| Formula | Symmetry | Case | Theory | Remark | Result | experimental value |
|---|---|---|---|---|---|---|
| AlGaZnO$_4$ | R3m | -3% uniaxial deformation along [11$\bar{2}$0] | PET-OMat-S (machine-learned potential) | - | ΔE vs. the undeformed cell 4.130 meV per atom; uniaxial normal stress (compression negative) -4.123 GPa | - |
| Lu4Ti3O12 | R-3 | - | SevenNet-l3i5 (machine-learned potential) | - | modulus of rigidity (Hill average) 85.88 GPa; polycrystalline Young's modulus (Hill) 218.3 GPa; elastic stiffness coefficient c$_{11}$ 336.9 GPa; elastic stiffness coefficient c$_{12}$ 164.4 GPa; elastic stiffness coefficient c$_{13}$ 100.4 GPa; elastic stiffness coefficient c$_{33}$ 161.4 GPa | - |
| rock salt KBr | Fm$\bar{3}$m | - | HSE06@PBE | - | theoretical E$_g$^dir 5.521 eV | band gap 7.5 eV (rock-salt, approximate) |
| SnSiC$_2$ | P3m1 | P3m1 atomic arrangement with 12% mixed pairs | PET-MAD-S 1.6 (machine-learned potential) | - | V/N 13.2 A^3/atom | - |
| cubic SrTiO$_3$ | Pm$\bar{3}$m | - | DFT-LDA | - | theoretical E$_g$^dir 2.135 eV | smallest direct gap 3.75 eV (cubic perovskite, Γ-Γ) |
| NaBaTiBiO6 | F-43m, #216 | at 3 GPa | r2SCAN+D3(BJ)-ATM | - | V/N 12.9 A^3/atom | - |
| CsKMgSe$_2$ | P$\bar{4}$m2 | pressure: 3 GPa | DFT (PBEsol) | - | V/N 30.4 A^3/atom | - |
| BaCoS2 | P4/nmm | - | revPBE | - | DOS within ~0.2 eV of E$_F$ 0.678 states/eV per atom; spin polarization around the Fermi energy -9.73 %; largest local spin magnetic moment μ$_{spin}$ 0.175 μB | ordered moment 3 μB (for Co, roughly, by neutron diffraction, on a powder) |
| CuSnO$_3$ | C2/m | - | SevenNet-l3i5 (machine-learned potential) | - | formation energy -1.08 eV per atom | - |
| cubic KTaO$_3$ | - | +3% uniaxial deformation along [110] | HSE06@PBE | - | theoretical E$_g$^dir 4.352 eV | unstrained KTaO3 (Pm-3m): smallest direct gap 4.35 eV (single crystal, spectroscopic ellipsometry) |
| HfNbSi$_2$O$_8$ | P2 | - | SevenNet-l3i5 (machine-learned potential) | - | lowest zone-centre optic mode frequency (negative when imaginary) 87.47 cm-1 | - |
| Na$_2$MoO$_3$ | C2/m | - | DFT (r2SCAN) | - | density 4.751 g/cc; mean nearest-neighbour distance 2.084 angstrom; lattice parameter a 5.460 angstrom; unit cell dimension b 8.782 angstrom; c 5.792 angstrom; β (conventional cell) 107.1 ° | - |
| GaAlAsSb | P3m1 | ε$_{biax}$ = +1.6% in the (0001) plane, all other strains zero | PET-OMat-S (machine-learned potential) | without LO-TO splitting | highest-frequency Γ mode without LO–TO splitting 295 cm-1 | - |
| AuCu$_2$ | P$\bar{3}$m1 | - | DFT-LDA | - | V/N 13.2 A^3/atom | - |
| PbHgSeTe | R3m | keeping the CdHgSeTe lattice | DFT (PBEsol) | - | mean nearest-neighbour distance 2.648 angstrom; mean bond length between the Pb site and its 4 nearest neighbours 2.802 angstrom | - |
| SiGe | Cm | +2.4% biaxial strain in the (001) plane | Tersoff (force field) | - | ΔE vs. the undeformed cell 12.52 meV per atom; mean in-plane normal stress in the tension-positive convention 3.809 GPa | - |